First-principles data

crystal; symmetry; system; method; remark; result; experiment
HfCoSi; -; (110) slab, about 8 Å thick (on the ordered crystal's own axes); GGA-PBE; -; workfunction 3.7 eV; -
Ba2CaMoO6; Fm-3m; -; r²SCAN; -; "lattice parameter a 8.403 angstrom; calculated density 5.673 g/cm3; average distance from each atom to its closest neighbor 2.169 angstrom; average distance d_avg from Ba to the 12 nearest atoms 2.976 angstrom"; a = 8.376 Å
TiTa2Ru3; P4/mmm, no. 123; (101)-oriented surface, 11.6 Å film; PET-OMat-S (machine-learned potential); -; surface energy σ 2.5 J m⁻²; -
CaCu5-type YCo5; -; point defect Zn_Co (6-fold site), 3.33% Zn; GGA-PBEsol; -; "density of states within about 0.4 eV of the Fermi energy 1.394 states/eV per atom; spin polarization around the Fermi energy -63.10 %; total magnetization of the cell 38.53 Bohr magnetons; maximum local spin moment 1.453 Bohr magnetons"; -
PtCoOSe; R3m; (11-20) surface, 6.1 Å film; PET-MAD-S 1.6 (machine-learned potential); -; surface energy σ 1.0 J m⁻²; -
Ni3Sn; Pmmn, no. 59; (100)-oriented surface, 8.6 Å film; r²SCAN; doubtful: it includes the strain energy of another functional's geometry; surface energy σ 1.6 J m⁻²; -
D023 ZrAl3; I4/mmm; -; r²SCAN+D3(BJ); -; density of states within about 0.2 eV of the Fermi energy 0.249 states/eV per atom; -
FeCo2Ni3; P4mm, no. 99; (110)-oriented surface, 6.9 Å film; MACE-MPA-0 (machine-learned potential); -; surface energy σ 2.5 J m⁻²; -
Nb3CN2; C2/m, no. 12; (100)-oriented surface, 9.4 Å film; GGA-PBEsol; -; surface energy σ 3.1 J m⁻²; -
Sb4Se2STe3; C2/m; -; GGA-PBEsol; -; "calculated density 6.216 g/cm3; average distance from each atom to its closest neighbor 2.874 angstrom; lattice parameter a 19.37 angstrom; unit-cell edge length b 4.124 angstrom; unit cell dimension c 7.141 angstrom; conventional-cell β 96.94 degrees"; -
La; -; (0001) slab, about 9 Å thick, with Sm for the outermost La; GGA-PBE; -; "density of states within about 0.2 eV of the Fermi energy 5.481 states/eV per atom; spin polarization around the Fermi energy 75.00 %; maximum local spin moment 5.738 Bohr magnetons"; -
MgS2; R-3m, no. 166; (11-20)-oriented surface, 9.8 Å film; rVV10; doubtful: it includes the strain energy of another functional's geometry; surface energy σ 0.8 J m⁻²; -
In2AlAs2Sb; P3m1; (11-20) surface, 4.3 Å film; GGA-PBEsol; -; surface energy σ 0.5 J m⁻²; -
ordered Sc0.75In0.25N; Cmmm, no. 65; point defect Hg_In, 1 in 4; LDA; -; "lattice parameter a 6.296 angstrom; unit-cell edge length b 9.001 angstrom; unit cell dimension c 3.183 angstrom; average of the 6 shortest interatomic distances from the doping site 2.366 angstrom; relative change in volume per atom 0.670 %"; -
Mg2ZnO3; P2_1/m, no. 11; neutral point defect V_O (next to 4 Mg and 2 Zn), 24-atom cell; revTPSS; -; "computed largest eigenvalue gap in the neighborhood of the Fermi level 2.006 eV; computed gap between the highest occupied and lowest unoccupied levels 2.006 eV"; -
BaAlSiH; P3m1, no. 156; under +0.5% of biaxial strain in the (0001) plane (on the ordered crystal's own axes); GGA-PBE; -; "lattice parameter a 4.350 angstrom; unit cell dimension c 5.210 angstrom"; unstrained BaAlSiH (P3m1): a = 4.309 Å (powder)
Hf2N2O; I4/mmm, no. 139; (101)-oriented surface, 3.7 Å film; PW91; -; CBM depth below vacuum 2.3 eV; -
In3Al2P3As2; Cm; -; HSE06@PBE; -; computed E_g^dir 1.682 eV; -
LaSbTe; P4/nmm; (100) surface, 10.9 Å film; GGA-PBEsol; -; workfunction 4.3 eV; -
Pt2AgCu4Al3; Cm; (010) surface, 6.3 Å film; r²SCAN; -; density of states within about 0.2 eV of the Fermi energy 0.438 states/eV per atom; -
NiAs2; C2/c, no. 15; (001)-oriented surface, 5.2 Å film; GGA-PBE; -; workfunction 4.9 eV; -
ScAlSb2; R3m, no. 160; neutral point defect Al_Sb (next to 3 Al and 1 Sc), 28-atom cell; r²SCAN; -; "computed largest eigenvalue gap in the neighborhood of the Fermi level 0.596 eV; computed gap between the highest occupied and lowest unoccupied levels 0.596 eV"; -
ordered Ge1.5Si1.5N4; C2, no. 5; neutral point defect V_Ge (site 1 of 2), 28-atom cell, from the pure elements; optB88-vdW; doubtful: it includes the strain energy of another functional's geometry; defect formation enthalpy ΔH_f 7.3 eV; -
BeGePAs; R3m, no. 160; neutral point defect Be_Ge, 28-atom cell, from the pure elements; MACE-MPA-0 (machine-learned potential); -; defect formation enthalpy ΔH_f 0.0 eV; -
ordered Mg0.5Zn0.5O; R-3m, no. 166; neutral point defect Mg_Zn, 28-atom cell, from the pure elements; revTPSS; doubtful: it includes the strain energy of another functional's geometry; defect formation enthalpy ΔH_f -3.0 eV; -
orthorhombic MnP; Pnma; (001) surface, 8.8 Å film; GGA-PBEsol; doubtful: it includes the strain energy of another functional's geometry; surface energy σ 2.4 J m⁻²; -
Ga5AlN6; P31m; -; GGA-PBE; -; formation energy from the elements -0.6 eV atom⁻¹; -
In2CO; P3m1, no. 156; -; GGA-PBE; -; "elastic stiffness constant C33 120.7 GPa; elastic stiffness constant C44 37.75 GPa"; -
CdHg2Se3; P3m1; neutral Hg vacancy (site 1 of 2), 24-atom cell; r²SCAN; -; "mean radial displacement of the defect's first coordination shell (positive outward) -0.202 angstrom; greatest distance moved by any host atom 0.219 angstrom"; -
LaAlH6; R-3m; (11-20) surface, 6.4 Å film; GGA-PBEsol; -; computed E_g^dir 2.642 eV; -
Ag3Cd; P6_3/mmc, no. 194; (0001)-oriented surface, 4.8 Å film; GGA-PBEsol; -; workfunction 4.5 eV; -
LiGaO2; P4_12_12, no. 92; (001)-oriented surface, 8.0 Å film; GGA-PBEsol; -; computed E_g^dir 2.649 eV; bulk LiGaO2 (Pna21): band gap 5.2 eV